DFT results

EAM (force field) run on A15 Mo₃Pt, -2.4% axial strain along [111] at fixed cross-section finished: ΔE vs. the undeformed cell = 10.96 meV/atom, uniaxial stress σ (positive in tension) = -9.131 GPa
rigid-ion Morse (force field) run on ordered BaZr₀.₅Ti₀.₅O₃ (Pmm2, No. 25), shear strain of +1.5% between the [001] and [100] directions (remark: doubtful) finished: ΔE vs. the undeformed cell = 0.956 meV/atom, shear stress = 1.471 GPa
DFT-PBE run on CdZn₂Te₃ (C222₁, No. 20) finished: hole effective mass mh* harmonically averaged over directions = 0.164 m0
LAK run on NaV2O4 (Fd-3m) finished: largest on-site spin moment = 1.461 Bohr magnetons
PBE+D3(BJ) run on PbHgSeTe (R3m, No. 160) finished: volume = 37 Å^3/atom
PBE+D3(BJ) run on beryllium chloride (BeCl₂) (P3̄m1, No. 164), -0.8% uniaxial strain parallel to [11̄00] finished: volume = 17 Å^3/atom; vs measured: unstrained BeCl2 (Ibam): volume = 22.58 Å³/atom (diffraction)
optB86b-vdW run on WTaSe₂Te₂ (P6̄m2, No. 187) finished: calculated band gap = 0.0 eV
DFT-PBEsol run on chromium(III) chloride (CrCl₃), freestanding sheet, in-plane εxx = εyy = +1% finished: largest on-site spin moment = 2.641 Bohr magnetons, ΔE vs. the undeformed cell = 1.142 meV/atom, average in-plane stress σ2D (+ tensile, − compressive) = 0.480 N/m
MACE-MPA-0 (machine-learned potential) run on K₃TaNb₂O₉ (Cmmm, No. 65) finished: lowest q = 0 optical phonon frequency ν_opt (minus sign if imaginary) = -191.9 1/cm
GW (G0W0@PBE) run on ordered Ga₀.₂₅Al₀.₇₅As₀.₂₅Sb₀.₇₅ (Cm, No. 8) finished: calculated band gap = 1.2 eV
DFT-PBEsol run on zinc chloride (ZnCl₂) (Pna2₁, No. 33), -1.6% uniaxial strain parallel to [010] finished: distance from zinc to the furthest atom in its first coordination sphere = 2.271 Å, mean transverse normal strain = 0.326 %
DFT-PBEsol run on zinc-blende ZnS (F4̄3m, No. 216), +3% biaxial (001) strain at constant perpendicular cell length finished: calculated Eg (direct) = 1.756 eV; vs measured: unstrained ZnS (sphalerite, F-43m): band gap = 3.6 eV (at Γ)